Computed values

We ran DFT-PBE on tetragonal Al2LaLuO6 [I-42m, No. 121] and found that its V/N is 10.6 Å^3/atom.
We ran PET-MAD-S 1.6+D3(BJ) (machine-learned potential) on monoclinic HfPtS4 [P2/m, No. 10] (+2% biaxial strain in the (100) plane) and found that its V/N is 20.9 Å^3/atom.
We ran SevenNet-0 (machine-learned potential) on monoclinic N2OSiTi [Cc, No. 9] and found that its V/N is 14.5 Å^3/atom.
When Ga3BAs3Sb [Cm] is calculated with DFT-r2SCAN, the V/N is 21.8 Å^3/atom.
When orthorhombic perovskite magnesium metagermanate (-0.5% biaxial strain in the (001) plane) is calculated with DFT-PBEsol, the V/N is 9.2 Å^3/atom. In the lab, unstrained MgGeO3 (C2/c) shows a volume of 10.88 Å³/atom (293 K, diffraction).
We ran DFT (LDA) on WNbGe2Si2 [Amm2] and found that its V/N is 14.5 Å^3/atom.
When cubic AlCu2Ru [Fm-3m, No. 225] is calculated with DFT-PBEsol, the V/N is 12.6 Å^3/atom.
When LaYTi2O6 [P4/mmm] (at 6 GPa) is calculated with DFT-PBEsol, the V/N is 11.3 Å^3/atom.
We ran r2SCAN+D3(BJ) on cubic ordered Al0.75In0.25P [P-43m, No. 215] and found that its V/N is 21.4 Å^3/atom.
When YScN2 [P-1] is calculated with PET-MAD-S 1.6+D3(BJ) (machine-learned potential), the V/N is 12.9 Å^3/atom.
When hexagonal AlN3Ti2V2 [P6_3mc, No. 186] (at 8 GPa) is calculated with PET-OMAD-S (machine-learned potential), the V/N is 10.1 Å^3/atom.
We ran DFT-PBE on orthorhombic Al6HoMn6 [Immm, No. 71] and found that its V/N is 14.5 Å^3/atom.